Simulation summary

Crystal, Symmetry, Case, Functional, Remark, Formation energy from the elements [eV/atom], expt.
magnesium gallate, R3m, -, PBEsol, -, -2.19, -
Co5Si3, Cmmm, -, PET-OMat-S (machine-learned potential), -, -0.47, -
Ga2PAs, R-3m, -, HSE06, doubtful: it includes the strain energy of another functional's geometry, -0.32, -
La4GeP2, Cmcm, -, PBEsol, -, -1.15, -
Mg4Te3S, Cm, -, HSE06, -, -1.12, -
Zr6O3N, R3, -, PBEsol, -, -2.11, -
Mg3Pd intermetallic, P6_3/mmc, -, PBEsol, -, -0.39, -
Ge2Si2C, Imm2, -, r2SCAN, -, 0.39, -
hP6-tungsten diboride, -, -, r2SCAN, -, -0.36, -
CsK3Ac4Cl16, R-3m, -, r2SCAN, -, -2.61, -
lutetium aluminum hydride (LuAlH6), Fm-3m, -, SevenNet-0 (machine-learned potential), -, -0.16, -
CoCu3Sn6, P21/c, -, PBEsol, -, 0.00, -
Ba6AlGa3Ge2Si2, P1, -, MACE-MPA-0 (machine-learned potential), -, -0.49, -
Mg3Gd intermetallic, Fm-3m, -, PBEsol, not the ground state, -0.09, -
CdAg2GeTe2S2, C2, -, LDA, doubtful: it includes the strain energy of another functional's geometry, -0.17, -
RbMgSb, P4/nmm, -, HSE06, -, -0.68, -
Pd3Au2Al, Cmmm, -, r²SCAN+SOC, doubtful: it includes the strain energy of another functional's geometry, -0.47, -
ScRhPtIn intermetallic, I-4m2, -, r2SCAN, -, -0.98, -
Co3PtCu3 intermetallic, R3m, -, vdW-DF2, doubtful: it includes the strain energy of another functional's geometry, 0.19, -
BiNi2SbAsP, P2_1, -, MS-PBEl, doubtful: it includes the strain energy of another functional's geometry, -0.15, -
Ga2Li2Se3S, C2, -, AM05, doubtful: it includes the strain energy of another functional's geometry, -0.91, -
Ga2GeSe, I-42d, -, r2SCAN, -, -0.35, -
Sr4AlGaTe8, Pm, -, HSE06, doubtful: it includes the strain energy of another functional's geometry, -1.24, -
Mg4Be2TeSe2S3, Cm, -, r2SCAN, -, -1.18, -
In3GaTe2Se2, Pm, "sheet, 1 layer", r²SCAN+D3(BJ), -, -0.47, -
FeSi-type AlPt, -, -, PET-OMat-S (machine-learned potential), -, -1.05, formation enthalpy = -47.95 kcal/mol (298 K)
Zr4Ru intermetallic, I4/m, -, rev-vdW-DF2, doubtful: it includes the strain energy of another functional's geometry, -0.26, -
YSeO3F, P2_1/c, -, HSE06, -, -2.47, -
C49 TiSi2, Cmcm, -, PET-OMat-S (machine-learned potential), -, -0.56, "TiSi2 (Fddd): formation enthalpy = -170.9 kJ/mol (powder, high-temperature calorimetry)"
barium nickel palladium phosphide (Ba2NiPd3P8), P-4m2, -, OFR2, doubtful: it includes the strain energy of another functional's geometry, -0.71, -
lanthanum gold silver germanide (LaAuAgGe2), I-4m2, -, MS0, doubtful: it includes the strain energy of another functional's geometry, -0.67, -
Ba4AuPTeS, Pm, -, PBEsol, -, -1.32, -